Simulation summary

Au$_2$LiSbS$_4$ (No. 82)
functional: HSE06
volume: 22.9 Å³ per atom

AuPt (No. 221)
functional: HSE06
volume: 16.3 Å³ per atom

zinc-blende GaN, +2.25% uniaxial strain along [111]
functional: TM
volume: 11.6 Å³ per atom
expt.: unstrained GaN (P63mc): volume = 11.52 Å³/atom (diffraction)

Cu$_3$Rb$_2$KP$_2$ (No. 166)
functional: r2SCAN
volume: 25.2 Å³ per atom

ZrScN$_2$ (No. 123), -1.5% uniaxial strain along [110]
functional: PET-OMAD-S (machine-learned potential)
volume: 11.3 Å³ per atom

VZrGe (No. 129)
functional: r2SCAN
volume: 16.8 Å³ per atom

SrBaCs$_2$AsSb (No. 25)
functional: PBEsol
volume: 45.0 Å³ per atom

IrBaF$_6$ (No. 166), +0.75% biaxial strain in the (11-20) plane
functional: SevenNet-l3i5 (machine-learned potential)
volume: 15.6 Å³ per atom
expt.: unstrained IrBaF6 (R-3): volume = 14.38 Å³/atom (293 K, diffraction)

PbGe$_3$Si (No. 44)
functional: PET-MAD-S 1.6 (machine-learned potential)
volume: 25.7 Å³ per atom

Ti$_2$C (No. 164)
functional: r2SCAN-L
volume: 13.2 Å³ per atom

Sn$_2$VTa (No. 107)
functional: r2SCAN+rVV10+SOC
volume: 20.5 Å³ per atom

AlCuNi (No. 38)
functional: PBEsol
volume: 13.7 Å³ per atom